Q: What does vdW-DF-cx give for Va_Ge[0] in SnGeSi4 (P-1) (36 atoms per supercell, pure elements as reference) (remark: doubtful: it includes the strain energy of another functional's geometry)?
A: The defect formation energy is 2.47 eV.

Q: What does HSE06@PBE give for the (010) surface of Li2ZnGeO4 (C2/m) (7.3 Å film)?
A: The electron affinity is 3.20 eV.

Task: estimate the r2SCAN result for the (110) surface plane of AlAs (film thickness 12.0 Å).
Answer: ionization potential 5.62 eV
When AlAs (F-43m) is measured, the ionisation energy is 6 eV.

Q: What does PET-MAD-S 1.6 (machine-learned potential) give for spinel In2MgS4?
A: The volume is 22.5 Å³ per atom.
In the lab, In2MgS4 (Fd-3m) shows a volume of 21.80 Å³/atom (diffraction).

Q: What does PBE+D3(BJ) give for GaCuI4 (C2/m)?
A: The density is 5.805 g/cm³, the mean distance to the nearest neighbour is 2.805 Å, the lattice constant a is 13.52 Å, the lattice constant b is 3.977 Å, the lattice constant c is 6.915 Å and the β of the conventional cell is 99.44 °.

Q: What does PET-OMat-S (machine-learned potential) give for a neutral As interstitial in Ga5Al2As7 (Cm) (42-atom cell, from the pure elements)?
A: The defect formation energy is 2.92 eV.

Task: estimate the PBE+D3 result for the (110) surface plane of chalcopyrite InCuSe2 (I-42d) (film thickness 8.2 Å).
Answer: ionization potential 4.97 eV
As measured, InCuSe2 (I-42d) has an ionisation energy of 5.65 eV (single crystal, (011) face, photoelectron spectroscopy).

Q: What does PBE give for Zn2CdMg3O6 (P3m1)?
A: The calculated widest gap near the Fermi level is 1.019 eV and the calculated gap between filled and empty levels is 1.019 eV.

Task: estimate the PBEsol result for Ge substituting for Al (site 1 of 2) in dhcp Al (P63/mmc) (under +2% of biaxial strain in the (0001) plane, 1 in 36).
Answer: lattice constant a 2.893 Å, lattice constant c 9.226 Å, mean distance from the doped site to its 12 nearest neighbours 2.882 Å and change in volume per atom 0.245 %

Q: What does PBE+D3(BJ) give for Va_La[0] in La2O3 (P6/mmm) (biaxially strained by +2% in the (0001) plane, supercell of 30 atoms, lanthanum-rich) (remark: doubtful)?
A: The defect formation energy is 10.42 eV.

Q: What does PBE+D3(BJ) give for the (001) surface of Au4Ag (Immm) (7.4 Å film) (remark: doubtful: it includes the strain energy of another functional's geometry)?
A: The surface energy is 1.49 J/m².

Task: estimate the PBE result for Va_Ga[0] in Ga2FeSe4 (P-42m) (supercell of 28 atoms).
Answer: mean outward shift of the defect site's first shell of neighbours -0.114 Å and largest shift of a host atom 0.197 Å

Q: What does PBEsol give for a (111)-oriented film of PtFe3 (with a thickness of about 11 Å)?
A: The net moment is 2.12 μB per atom.

Q: What does MS2 give for CdAu3 (Pm-3m) (remark: doubtful: it includes the strain energy of another functional's geometry)?
A: The energy of formation is -0.13 eV per atom.

Q: What does RPBE give for SnGeC2 (P21/m) (remark: doubtful: it includes the strain energy of another functional's geometry)?
A: The energy of mixing from GeC and SnC in the R-3m structure is 38.74 meV/atom.

Q: What does PBEsol give for Se_Hg[0] in HgCdSSe (Pmm2) (32 atoms per supercell, pure elements as reference)?
A: The defect formation energy is 1.79 eV.

Q: What does r2SCAN give for Al2VTi3C2 (P3m1)?
A: The lattice constant a is 3.007 Å and the lattice constant c is 13.58 Å.

Q: What does r2SCAN+D3(BJ) give for a sheet of PbZrBr6 (P312) (3 layers)?
A: The calculated smallest direct gap is 2.977 eV.

Task: estimate the PW91 result for Mg_Ta[0] (site 1 of 2) in Ta2HfMgO8 (C2) (supercell of 24 atoms).
Answer: net spin moment of the cell 3 μB and largest spin moment on one atom 0.569 μB

Q: What does PBEsol give for Nb3Zr2Si2N3 (Cm)?
A: The density of states within about 0.4 eV of the Fermi level is 0.465 states/eV per atom.

Q: What does r2SCAN+D3(BJ) give for a nanosheet of Sn2GeSe6?
A: The electron affinity is 5.45 eV.

Q: What does AM05 give for the (100) surface of SiGe (C2/c) (9.6 Å film, hydrogen-capped)?
A: The electron affinity is 3.36 eV.

Task: estimate the PBEsol result for the (001) surface plane of bcc Cr (film thickness 4.2 Å) (remark: doubtful).
Answer: surface energy 3.80 J/m²
As measured, Cr (Im-3m) has a mean surface energy of 2.3 J/m² (solid at melting point).

Q: What does PBEsol give for the (11-20) surface plane of ZnMgO2 (R3m) (film thickness 6.5 Å)?
A: The electron affinity is 3.61 eV.

Task: estimate the MACE-MPA-0 (machine-learned potential) result for AlB2-type CrB2.
Answer: volume 7.5 Å³ per atom
As measured, CrB2 (P6/mmm) has a volume of 7.82 Å³/atom (diffraction).

Task: estimate the r2SCAN result for F_i[0] in SnGeO4 (Cmmm) (24 atoms per supercell, pure elements as reference) (remark: doubtful: it includes the strain energy of another functional's geometry).
Answer: defect formation energy 1.28 eV

Q: What does LDA give for the (010) surface plane of ZnGeN2 (P21/c) (film thickness 12.7 Å)?
A: The calculated smallest direct gap is 1.628 eV.
In experiments on bulk ZnGeN2 (Pna21), the band gap is 3.2 eV (powder, diffuse reflectance at room temperature).

Task: estimate the PBE result for Sb_Si in Ge3Si3N8 (P-6) (on 1 of 6 sublattice sites) (remark: doubtful).
Answer: net spin moment of the cell 0.500 μB and largest spin moment on one atom 0.105 μB

Task: estimate the PBEsol result for Ge_Si (12-fold site) in C49 TiSi2 (Cmcm) (doped with 5% germanium).
Answer: lattice constant a 3.523 Å, lattice constant b 13.40 Å, lattice constant c 3.561 Å, mean distance from the doped site to its 12 nearest neighbours 2.772 Å and change in volume per atom 0.634 %

Q: What does vdW-DF-cx give for the (001) surface plane of Co (Fm-3m) (film thickness 5.2 Å) (remark: doubtful: it includes the strain energy of another functional's geometry)?
A: The surface energy is 3.40 J/m².
When Co (Fm-3m) is measured, the mean surface energy is 2.282 J/m² (high temperature, near melting point).

Q: What does SCAN give for Ti3TaSi4 (Pmmm)?
A: The density of states within about 0.4 eV of the Fermi level is 0.528 states/eV per atom.

Task: estimate the MACE-MPA-0 (machine-learned potential) result for AlGaAu (P4mm).
Answer: shear modulus (Hill average) 10.78 GPa, Young's modulus (Hill average) 30.75 GPa, elastic constant C11 66.79 GPa, elastic constant C12 63.43 GPa, elastic constant C13 70.82 GPa and elastic constant C33 120.2 GPa